Simulation summary

TaTi2C2Si in P3m1, +3% shear strain between [1-100] and [11-20]; DFT-r2SCAN (remark: doubtful: the average over energy may be far from the value at the Fermi level itself, and can even change the other way); density of states within about 0.4 eV of the Fermi level: 0.321 states/eV per atom
Si6Ge3CSn2 in P1, triclinic, ε_biax = +3% in the (010) plane; PET-MAD-S 1.6 (machine-learned potential); energy relative to the unstrained cell: 18.75 meV/atom; mean in-plane stress, positive in tension: 4.651 GPa
ordered InSe0.25S0.75 in P-3m1, trigonal, ordering with P-3m1 symmetry, 17% of pairs unlike; MACE-MPA-0+D3(BJ) (machine-learned potential); shear modulus (Hill average): 21.67 GPa; Young's modulus (Hill average): 54.40 GPa; highest zone-centre vibration of the computed cell: 299.0 cm⁻¹; energy relative to the P3m1 order: 0.046 meV/atom; Poisson's ratio (Hill average): 0.255
CdPtAs2 in R3m, rhombohedral, cell parameters taken from MgPtAs2; PW91; calculated band gap: 0.0 eV
In3Ga2AlP6 in Cm; PET-OMAD-S (machine-learned potential); shear modulus (Hill average): 34.89 GPa; Young's modulus (Hill average): 90.04 GPa
alpha-magnesium chloride; PBE+D3(BJ); calculated band gap: 5.6 eV [experiment: band gap = 9.2 eV]
indium monotelluride, sheet, cell parameters taken from InSe; HSE06@PBE; calculated band gap: 1.7 eV
Mn2FeCo in P4/mmm, -2% uniaxial strain along [001]; DFT-PBEsol; mean transverse strain: 0.750 %
ilmenite-type lithium niobate in R-3, rhombohedral; DFT-PBEsol; formation energy: -2.6 eV per atom [experiment: LiNbO3 (rhombohedral, R3c): formation enthalpy = -1342 kJ/mol (powder, 298 K, oxide melt solution calorimetry with thermochemical cycle)]
Hf3SiO8 in P2/m, monoclinic, pressure: 3 GPa; DFT-HSE06; calculated smallest direct gap: 4.644 eV
CdBi2Te4, sheet; DFT-HSE06; calculated smallest direct gap: 1.569 eV
MnFe2Co in R-3m, rhombohedral, under uniaxial strain of -1% in the [11-20] direction; MACE-MPA-0 (machine-learned potential); volume: 11 Å³ per atom
Gd2Fe14Al3 in R-3m; PBE+U; net magnetic moment: 0.7 μB per atom
ordered Sn0.75Si0.25 in P3m1, trigonal, ε_biax = -3% in the (0001) plane; GFN1-xTB (tight binding); energy relative to the unstrained cell: 13.35 meV/atom; mean in-plane stress, positive in tension: -2.605 GPa
ordered EuCd0.4Zn0.6 in P4/mmm, tetragonal; PBE+U; net magnetic moment: 3.6 μB per atom
Cd3Mg3S5Te in P3m1, trigonal; PET-OMat-S (machine-learned potential); volume: 26 Å³ per atom
ReMoN2O2 in Pc, monoclinic, pressure: 4 GPa; DFT-PBE; calculated band gap: 0.0 eV
AuCu4In3 in P-6m2, hexagonal; DFT-PBEsol; formation energy: 0.2 eV per atom
ordered HfGe0.5Si0.5O4 in I-4, tetragonal; WC; lowest optical phonon at the zone centre (negative if imaginary): 137.1 cm⁻¹
HfReS3Se in P3m1, trigonal; vdW-DF-C09; density of states within about 0.2 eV of the Fermi level: 0.472 states/eV per atom
Ba2CaWS6 in I4/m, tetragonal; DFT-r2SCAN (remark: doubtful: it includes the strain energy of another functional's geometry); formation energy: -1.6 eV per atom
ScIn2AlO6 in R3, rhombohedral; DFT-PBEsol; lattice constant a: 5.274 Å; lattice constant c: 14.05 Å; density: 5.851 g/cm³; mean distance to the nearest neighbour: 1.986 Å
AlGaO3 in R3c, rhombohedral, +2% biaxial strain in (11-20), no Poisson relaxation; DFT-PBEsol; lowest optical phonon at the zone centre (negative if imaginary): 174.3 cm⁻¹; mean electronic relative permittivity: 3.891; long-wavelength refractive index (mean over directions): 1.973
Zr3Si3N8 in R3, rhombohedral, cell parameters taken from Zr3Ge3N8; DFT-PBE; mean distance to the nearest neighbour: 1.866 Å; mean distance from the Si site to its 4 nearest neighbours: 1.856 Å